DFT results

crystal & symmetry & case & method & remark & result & lab value \\
\hline
cubic ordered Sr0.25Ca0.75O & Pm-3m & - & vdW-DF-C09 & - & mean atomic volume 15 A^3/atom & - \\
B1 potassium fluoride & - & - & HSE06 hybrid DFT & - & theoretical E_gap 8.1 eV & band gap = 11.0 eV (rock-salt, approximate) \\
orthorhombic zirconium disilicide & Cmcm & - & HISS & - & electronic density of states near the Fermi level (within about 0.2 eV) 0.214 states/eV per atom & - \\
cubic tribarium silicate & P-43m & - & TM & - & mean atomic volume 18 A^3/atom & Ba3SiO5 (I4/mcm): volume = 16.62 Å³/atom (diffraction) \\
orthorhombic scandium monogermanide & Cmcm & +4.5% shear deformation between [001] and [100] & GAM & - & electronic density of states near the Fermi level (within about 0.2 eV) 0.496 states/eV per atom; Fermi-surface average of v_F 4.943 10⁵ m/s; total energy per atom referenced to zero strain 16.91 meV/atom; τ_shear 6.267 GPa & - \\
rhombohedral ordered PbS0.4Se0.4Te0.2 & R3m & +1% [0001] uniaxial strain & r2SCAN meta-GGA & - & total energy per atom referenced to zero strain 0.437 meV/atom; uniaxial tensile stress (negative in compression) 0.487 GPa & - \\
ScTi7 & P-6m2 & - & r2SCAN meta-GGA & - & E_form 0.0 eV atom⁻¹ & - \\
aluminum arsenide & - & +1.2% shear deformation between [001] and [110] & r2SCAN meta-GGA & - & total energy per atom referenced to zero strain 0.601 meV/atom; τ_shear 0.703 GPa & - \\
tetragonal GaAl4NAs4 & I-4 & - & PET-OMAD-S (machine-learned potential) & - & stiffness matrix element C44 60.46 GPa; Poisson's ratio from the Hill-averaged bulk and shear moduli 0.269; theoretical Vickers hardness (H_v, empirical model) 6.909 GPa; polycrystalline P-wave velocity 5.885 km/s; polycrystalline transverse sound velocity 3.309 km/s; elastic-constant Debye temperature T_D 407.1 K & - \\
tetragonal PtMgBaGe2 & I-4m2 & - & DFT (PBEsol) & without LO-TO splitting & highest-frequency Γ mode without LO–TO splitting 277 cm-1 & - \\
orthorhombic niobium monoboride & Pnma & - & PET-OMAD-S (machine-learned potential) & - & bulk elastic modulus 228 GPa & - \\
tetragonal ZnAuPd & I4mm & - & DFT (PBEsol) & - & bulk resistivity at room temperature 5 micro-ohm cm & - \\